Calculated properties

compound, symmetry, case, method, remark, result, lab value
GaTaCl8, P2, -, LAK, doubtful, hole effective mass mh* harmonically averaged over directions 4.149 m0, -
NaSnP, P6_3mc, "ε_biax = +3% in the (10-10) plane, all other strains zero", PBE, doubtful, "mean electronic dielectric constant ε∞ 10.65; n_avg (long-wavelength limit, mean over directions) 3.264", -
NbPO5, P4/nmm, +2.25% [001]/[100] shear strain, PBE, -, average nearest-neighbor distance 1.603 Å; shortest O–neighbor distance in the first coordination shell 1.540 Å; longest center-to-vertex distance in the O coordination polyhedron 1.760 Å, -
Ba2Zr6BCl17, I4/m, at 0.5 GPa, PBEsol, -, a 11.37 Å; unit-cell edge length c 9.826 Å; ρ 3.753 g/cc; average nearest-neighbor distance 2.525 Å; shortest B–neighbor distance in the first coordination shell 2.280 Å; longest center-to-vertex distance in the B coordination polyhedron 2.304 Å, "Ba2Zr6BCl17 (I4/m) at ambient pressure: a = 11.473, c = 9.881 Å (diffraction)"
MnCoPtNi, Pmm2, "biaxial ε∥ = -0.5%, (100) plane", LDA, -, net magnetization 1.39 μB/atom, -
Sc2CS, R3m, -, PET-MAD-S 1.6 (machine-learned potential), -, Hill shear modulus 19.21 GPa; modulus of elasticity (Hill average) 53.32 GPa; elastic modulus C11 118.3 GPa; elastic modulus C12 60.59 GPa; elastic modulus C13 49.37 GPa; elastic modulus C33 158.5 GPa, -
ordered Ta0.5Nb0.5O2, Cmmm, pressure: 4 GPa, AM05, -, mean atomic volume 11.5 Å³/atom, -
Sc2PbHfO6, R-3, pressure: 3 GPa, PBEsol, -, me* 0.80 m0, -
PbFCl, F-43m, -, PBE, -, mean atomic volume 24.1 Å³/atom, PbFCl (P4/nmm): volume = 20.31 Å³/atom (diffraction)
hP12-WB2, -, -, PBEsol, -, DOS within ~0.4 eV of EF 0.263 states/eV per atom, -
ordered Ge2.5Si0.5N4, I-4, -, PET-OMat-S (machine-learned potential), -, Hill shear modulus 107.4 GPa; modulus of elasticity (Hill average) 271.8 GPa; elastic modulus C11 279.9 GPa; elastic modulus C12 151.0 GPa; elastic modulus C13 148.5 GPa; elastic modulus C33 280.5 GPa, -
CuPt, Pm-3m, -, PBEsol, doubtful: it includes the strain energy of another functional's geometry, E − E(CuPt-type) 65.66 meV per atom, -